Computed values

HSE06@PBE gives GeSi2N4 (Pm) a calculated maximum bandgap in the neighbourhood of the Fermi energy of 5.192 eV and a calculated HOMO-LUMO energy gap ΔEHL of 5.192 eV.
r²SCAN gives metallic silver a V/N of 17.3 Å³/atom. When Ag (Fm-3m) is measured, the volume is 17.05 Å³/atom (293 K, diffraction).
MACE-MPA-0 (machine-learned potential) predicts that Hf2SnGeO8 (No. 119) has a V/N of 12.7 Å³/atom.
PBEsol predicts that a Se atom occupying an O lattice site in niobium(II) oxide (No. 221) (sublattice concentration 1/12) has a density of states within about 0.4 eV of the Fermi energy of 0.430 states/eV per atom.
MACE-MPA-0 (machine-learned potential) predicts that RuCoNi (P3m1) has a bulk modulus of 228 GPa.
r²SCAN predicts that a thin (110)-oriented layer of intermetallic PdNi (~9 Å slab cut parallel to {100} of the cubic parent structure, with Ru occupying the outermost Pd sites) has an E_vac − EF of 4.90 eV.
HSE06@PBE gives a Rb atom occupying a K lattice site (8-fold site) in potassium tantalum oxide K3TaO8 (No. 121) (sublattice concentration 1/6) a calculated maximum bandgap in the neighbourhood of the Fermi energy of 5.668 eV and a calculated HOMO-LUMO energy gap ΔEHL of 5.668 eV.
PBEsol gives the titanium tin oxide TiSn3O8 (No. 156) a V/N of 27.7 Å³/atom.
r²SCAN gives intermetallic Fe2Pt3PdNi2 (No. 65) a density of states within about 0.4 eV of the Fermi energy of 0.615 states/eV per atom, a spin polarization ratio near the Fermi energy of -56.03 % and a maximum site-projected spin moment of 3.499 Bohr magnetons.
r²SCAN predicts that a F atom occupying an O lattice site in B1 baria (sublattice concentration 1/16) has a unit-cell parameter a of 5.538 angstrom, a mean distance between the dopant and its 6 nearest neighbours of 2.858 angstrom and a change in cell volume per atom of -0.202 %.
LDA gives the (001) surface of NiAl5 (P2/m) (19.4 Å film) (remark: doubtful: the cells may differ in a second way, such as a distortion that only some of them made, so their differences needn't come from the stated change) an E_vac − EF of 4.25 eV.
PET-OMAD-S (machine-learned potential) predicts that the indium gallium phosphide InGa2P3 (No. 119) has a V/N of 21.8 Å³/atom.